With HSE06, we obtain for orthorhombic Ga2SeTe in Ima2 (biaxially strained by +1.5% in the (001) plane) a cell parameter a of 6.563 Å, a unit cell dimension b of 8.115 Å, a unit-cell parameter c of 7.942 Å, a mass per unit volume of 5.434 g/cm3, a mean nearest-neighbour distance of 2.702 Å and a smallest first-neighbour distance of selenium of 2.441 Å.
Calculations on rhombohedral BiF6Rh in R-3 with HSE06 (remark: doubtful: two programs disagree under PBEsol) yield a cell parameter a of 5.533 Å.
Calculations on monoclinic Br2Cl2In2Pb in C2/m (biaxially strained by -2.4% in the (001) plane) with r²SCAN+rVV10 yield a cell parameter a of 15.01 Å, a unit cell dimension b of 4.180 Å, a unit-cell parameter c of 7.954 Å, a mass per unit volume of 4.837 g/cm3, a mean nearest-neighbour distance of 2.974 Å and a smallest first-neighbour distance of lead of 2.888 Å.
In experiments on unstrained Ta2O5 (phase not stated), the density is 8.2 g/cm³ (printed as specific gravity). With r2SCAN, we obtain for orthorhombic Ta2O5 (tantalum pentoxide) in Pbam (ε_[100] = +1%, uniaxial) a cell parameter a of 5.698 Å, a unit cell dimension b of 11.96 Å, a unit-cell parameter c of 3.576 Å, a mass per unit volume of 6.019 g/cm3, a mean nearest-neighbour distance of 1.863 Å and a smallest first-neighbour distance of oxygen of 1.818 Å.
Measurements on IOPu (P4/nmm) find a = 4.03, c = 9.15 Å (PbFCl type) and a density of 8.46 g/cm³ (tetragonal, PbFCl type). Calculations on tetragonal IOPu in P4/nmm with rVV10 yield a cell parameter a of 4.041 Å, a unit-cell parameter c of 9.158 Å, a mass per unit volume of 8.593 g/cm3 and a mean nearest-neighbour distance of 2.700 Å.
With r2SCAN, we obtain for tetragonal Nb2Ta5 in I4/mmm a cell parameter a of 3.303 Å, a unit-cell parameter c of 23.17 Å, a mass per unit volume of 14.33 g/cm3, a mean nearest-neighbour distance of 2.859 Å, a smallest first-neighbour distance of tantalum of 2.862 Å and a distance from Ta to its farthest first-shell neighbor of 2.868 Å.
With r2SCAN, we obtain for ZrTiIr4Cu2 in P4/mmm (at 8 GPa) a cell parameter a of 3.929 Å, a unit-cell parameter c of 14.50 Å, a mass per unit volume of 15.36 g/cm3, a mean nearest-neighbour distance of 2.654 Å, a smallest first-neighbour distance of copper of 2.618 Å and a distance from Cu to its farthest first-shell neighbor of 2.778 Å.
With HSE06+D3, we obtain for monoclinic C7H8N4Te in P21 a cell parameter a of 4.505 Å, a unit cell dimension b of 5.685 Å, a unit-cell parameter c of 17.49 Å, a mass per unit volume of 2.046 g/cm3, a mean nearest-neighbour distance of 1.207 Å and a lattice parameter β (conventional cell) of 88.74 degrees.
Experimentally, CS14 (R-3m) at ambient pressure has a = 10.668, c = 11.551 Å (diffraction). Calculations on rhombohedral CS14 in R-3m (pressure: 2 GPa) with HSE06+D3 yield a cell parameter a of 10.44 Å, a unit-cell parameter c of 11.11 Å, a mass per unit volume of 2.192 g/cm3, a mean nearest-neighbour distance of 1.933 Å, a smallest first-neighbour distance of carbon of 1.541 Å and a distance from C to its farthest first-shell neighbor of 1.541 Å.
When unstrained CaMnSb2 (SrZnSb2 type, Pnma) is measured, the density is 5.43 g/cm³ (single crystal, X-ray density, X-ray diffraction). With r2SCAN, we obtain for tetragonal CaMnSb2 in P4/nmm (biaxially strained by +1.5% in the (001) plane) a cell parameter a of 4.402 Å, a unit-cell parameter c of 11.00 Å, a mass per unit volume of 5.274 g/cm3, a mean nearest-neighbour distance of 2.991 Å, a smallest first-neighbour distance of antimony of 2.763 Å and a distance from Sb to its farthest first-shell neighbor of 3.324 Å.
In the lab, unstrained HfSiO4 (hafnon, zircon type, I41/amd) shows a density of 7 g/cm³. With HSE06, we obtain for orthorhombic HfSiO4 (hafnium silicate) in Cmmm (biaxially strained by -1.2% in the (010) plane) a cell parameter a of 6.220 Å, a unit cell dimension b of 6.505 Å, a unit-cell parameter c of 2.910 Å, a mass per unit volume of 7.632 g/cm3, a mean nearest-neighbour distance of 1.820 Å and a smallest first-neighbour distance of hafnium of 2.005 Å.
With HSE06+D3, we obtain for Ge2H6O2S in Cmcm (-1.5% uniaxial strain along [010]) a cell parameter a of 7.820 Å, a unit cell dimension b of 9.364 Å, a unit-cell parameter c of 8.582 Å, a mass per unit volume of 2.276 g/cm3, a mean nearest-neighbour distance of 1.499 Å and a smallest first-neighbour distance of germanium of 1.514 Å.
With HSE06, we obtain for orthorhombic CaCd3O4 in Cmmm (biaxially strained by +1% in the (001) plane) a cell parameter a of 6.745 Å, a unit cell dimension b of 9.561 Å, a unit-cell parameter c of 3.339 Å, a mass per unit volume of 6.807 g/cm3, a mean nearest-neighbour distance of 2.372 Å and a smallest first-neighbour distance of cadmium of 2.373 Å.
With r2SCAN, we obtain for orthorhombic AgBa4NiO8 in Cmmm (ε_[100] = +2%, uniaxial) a cell parameter a of 5.868 Å, a unit cell dimension b of 12.96 Å, a unit-cell parameter c of 5.714 Å, a mass per unit volume of 6.448 g/cm3, a mean nearest-neighbour distance of 2.163 Å and a smallest first-neighbour distance of barium of 2.623 Å.
Calculations on tetragonal Bi4La5Sb in I4/m (ε_[001] = +1%, uniaxial) with r2SCAN yield a cell parameter a of 10.48 Å, a unit-cell parameter c of 6.704 Å, a mass per unit volume of 7.447 g/cm3, a mean nearest-neighbour distance of 3.298 Å, a smallest first-neighbour distance of lanthanum of 3.283 Å and a distance from La to its farthest first-shell neighbor of 3.352 Å.
With PBEsol, we obtain for NiCo4Ge2 in R-3m (-0.75% biaxial strain in the (0001) plane) a cell parameter a of 3.843 Å, a unit-cell parameter c of 19.08 Å, a mass per unit volume of 8.977 g/cm3, a mean nearest-neighbour distance of 2.336 Å, a smallest first-neighbour distance of cobalt of 2.322 Å and a distance from Co to its farthest first-shell neighbor of 2.737 Å.
With HSE06, we obtain for rhombohedral Cd2Pb3Se5 in R-3m a cell parameter a of 4.219 Å, a unit-cell parameter c of 51.80 Å, a mass per unit volume of 7.744 g/cm3, a mean nearest-neighbour distance of 2.967 Å, a smallest first-neighbour distance of selenium of 2.876 Å and a distance from Se to its farthest first-shell neighbor of 3.058 Å.
When CsTe5TiU (Pmma) is measured, a = 6.13, b = 8.24, c = 10.363 Å (single crystal, 113 K, single-crystal X-ray diffraction, on the paper's own axes). With PBEsol, we obtain for orthorhombic CsTe5TiU in Pmma a cell parameter a of 6.066 Å, a unit cell dimension b of 8.355 Å, a unit-cell parameter c of 10.08 Å, a mass per unit volume of 6.872 g/cm3, a mean nearest-neighbour distance of 3.004 Å and a smallest first-neighbour distance of titanium of 2.775 Å.
With PBEsol, we obtain for monoclinic NiPd2Rh7 in C2 a cell parameter a of 4.616 Å, a unit cell dimension b of 13.36 Å, a unit-cell parameter c of 4.617 Å, a mass per unit volume of 12.26 g/cm3, a mean nearest-neighbour distance of 2.617 Å and a lattice parameter β (conventional cell) of 109.3 degrees.
With r2SCAN, we obtain for monoclinic Ag2Au7In2 in C2/m (ε_[001] = +0.5%, uniaxial) a cell parameter a of 9.127 Å, a unit cell dimension b of 9.823 Å, a unit-cell parameter c of 5.371 Å, a mass per unit volume of 14.26 g/cm3, a mean nearest-neighbour distance of 2.773 Å and a smallest first-neighbour distance of gold of 2.739 Å.
With PBEsol, we obtain for cubic Al4Cr3Mn4Mo4W in P-43m a cell parameter a of 5.944 Å, a mass per unit volume of 8.313 g/cm3 and a mean nearest-neighbour distance of 2.553 Å.
With r2SCAN, we obtain for CdSnBi2 in P4/mmm a cell parameter a of 4.086 Å, a unit-cell parameter c of 6.871 Å, a mass per unit volume of 9.397 g/cm3 and a mean nearest-neighbour distance of 3.314 Å.
With PBEsol, we obtain for tetragonal CrLa2P4Ru3 in P-4m2 a cell parameter a of 4.153 Å, a unit-cell parameter c of 9.558 Å, a mass per unit volume of 7.626 g/cm3 and a mean nearest-neighbour distance of 2.523 Å.
With r2SCAN, we obtain for hexagonal AlFe6GaSi4 in P6/mmm a cell parameter a of 4.895 Å, a unit-cell parameter c of 7.738 Å, a mass per unit volume of 5.626 g/cm3 and a mean nearest-neighbour distance of 2.401 Å.
Calculations on monoclinic PtTa2Te6 in C2/m with r²SCAN+D3(BJ) yield a cell parameter a of 17.23 Å, a unit cell dimension b of 3.640 Å, a unit-cell parameter c of 8.078 Å, a mass per unit volume of 9.006 g/cm3, a mean nearest-neighbour distance of 2.721 Å and a lattice parameter β (conventional cell) of 105.8 degrees.
Calculations on monoclinic Bi3S4 in C2/m with r²SCAN+rVV10 yield a cell parameter a of 7.525 Å, a unit cell dimension b of 3.971 Å, a unit-cell parameter c of 12.34 Å, a mass per unit volume of 6.884 g/cm3, a mean nearest-neighbour distance of 2.773 Å and a lattice parameter β (conventional cell) of 98.83 degrees.
With r2SCAN, we obtain for rhombohedral Al5Co4Cu in R-3m (biaxially strained by +3% in the (0001) plane) a cell parameter a of 4.145 Å, a unit-cell parameter c of 24.44 Å, a mass per unit volume of 5.949 g/cm3, a mean nearest-neighbour distance of 2.415 Å, a smallest first-neighbour distance of cobalt of 2.400 Å and a distance from Co to its farthest first-shell neighbor of 2.914 Å.
Calculations on monoclinic C6HfSi4Zr in Cm (biaxially strained by +2% in the (001) plane) with HSE06 yield a cell parameter a of 5.677 Å, a unit cell dimension b of 10.08 Å, a unit-cell parameter c of 5.454 Å, a mass per unit volume of 5.137 g/cm3, a mean nearest-neighbour distance of 1.939 Å and a smallest first-neighbour distance of hafnium of 2.117 Å.
With HSE06, we obtain for RbZnP in P-6m2 a cell parameter a of 4.108 Å, a unit-cell parameter c of 5.460 Å, a mass per unit volume of 3.784 g/cm3 and a mean nearest-neighbour distance of 2.787 Å.
With HSE06, we obtain for InAlAs2 in P3m1 a cell parameter a of 4.151 Å, a unit-cell parameter c of 6.838 Å, a mass per unit volume of 4.746 g/cm3 and a mean nearest-neighbour distance of 2.504 Å.
Calculations on Zn5SeTe4 in Cm (+3% uniaxial strain along [001]) with r2SCAN yield a cell parameter a of 14.15 Å, a unit cell dimension b of 4.240 Å, a unit-cell parameter c of 10.74 Å, a mass per unit volume of 5.476 g/cm3, a mean nearest-neighbour distance of 2.583 Å and a smallest first-neighbour distance of tellurium of 2.638 Å.
With r2SCAN, we obtain for trigonal Hg2SeTe3Zn2 in P3m1 a cell parameter a of 4.405 Å, a unit-cell parameter c of 14.56 Å, a mass per unit volume of 6.744 g/cm3 and a mean nearest-neighbour distance of 2.664 Å.